Simulation summary

Within AM05, W8NbMo in P-1 is found to have a computed band gap of 0.00 eV.

CsMgBeBr$_{5}$ in P1, no. 1 was studied in HSE06, where its computed band gap equals 5.58 eV.

Within HSE06, Mo$_{2}$CuAl in P4/mmm, no. 123 (on the lattice of Ti2CuAl) is found to have a computed band gap of 0.00 eV.

Within HSE12, Al$_{4}$N$_{3}$P in I$\bar{4}$2m, no. 121 (on the lattice of Ga4N3P) is found to have a computed band gap of 2.23 eV.

MgHg4Se5 in I-4m2 (on the lattice of MgHg4S5) was studied in PBEsol, where its computed band gap equals 0.00 eV.

Within WC, ordered Mg$_{0.4}$Zn$_{0.6}$S in I$\bar{4}$m2, no. 119 is found to have a computed band gap of 2.58 eV.

Within LDA, ordered SnS$_{1.75}$Se$_{0.25}$ in R3m, no. 160 is found to have a computed band gap of 0.82 eV.

Nb2Si in P-62m was studied in WC, where its computed band gap equals 0.00 eV.

Within evGW@r²SCAN, Cd3MgSeTeS2 in Amm2 is found to have a computed band gap of 2.21 eV.

Within B3LYP, ordered Mg$_{0.5}$Zn$_{0.5}$S in P3m1, no. 156 is found to have a computed band gap of 3.94 eV.

Y$_{2}$Al$_{2}$Se in R$\bar{3}$m, no. 166 (on the lattice of Y2Ga2Se) was studied in HSE12, where its computed band gap equals 0.00 eV.

Within LDA, 1T-tantalum(IV) telluride in P$\bar{3}$m1, no. 164 is found to have a computed band gap of 0.00 eV. As measured, TaTe2 (C2/m) has a band gap of 0 eV (metallic, no gap).

Within PBEsol, Cd$_{3}$Zn$_{2}$Sn in P4/mmm, no. 123 is found to have a computed band gap of 0.00 eV.

Within TASK, Ga$_{2}$O$_{3}$ (gallia) in R$\bar{3}$, no. 148 is found to have a computed band gap of 4.66 eV. Experiment gives Ga2O3 (C2/m) a band gap of 4.8 eV.

HfSe in I4$_{1}$md, no. 109 was studied in optB86b-vdW, where its computed band gap equals 0.00 eV.

Mg$_{2}$TiNbO$_{6}$ in R3, no. 146 was studied in HISS (remark: doubtful), where its computed band gap equals 3.12 eV.